First-principles data

RbSrCO₃F (P6̄m2, no. 187), -1% biaxial strain in the (10-10) plane by M06-SX -> calculated smallest direct gap 6.213 eV
ordered CuIn₀.₅Ga₀.₅SeS (Fmm2, no. 42), -1.5% uniaxial strain along [010] by HSE -> calculated smallest direct gap 1.151 eV [experiment: CuIn0.5Ga0.5SeS (alloy, I-42d): band gap = 1.56 eV (nanostructure, 295 K, optical absorption)]
β-Si3N4 (P63/m) by GFN1-xTB (tight binding) -> calculated smallest direct gap 5.210 eV [experiment: Si3N4 (γ, spinel, Fd-3m): band gap = 5.05 eV]
RbYLuF₇ (Amm2, no. 38) by HSE -> calculated smallest direct gap 8.756 eV
AuNCO (Cmcm, no. 63), on the lattice of AgNCO by evGW0@PBEsol -> calculated smallest direct gap 1.986 eV
ordered Mg₀.₅Hg₀.₅S (P4̄m2, no. 115), -3% uniaxial strain along [100] by HSE -> calculated smallest direct gap 1.905 eV
Mg2HgZnS4 (P3m1), at 2 GPa by r²SCAN -> calculated smallest direct gap 1.643 eV
ZnTiO₃ (Cmc2₁, no. 36) by DD-RSH-CAM -> calculated smallest direct gap 5.355 eV [experiment: ZnTiO3 (R-3): band gap = 3.06 eV]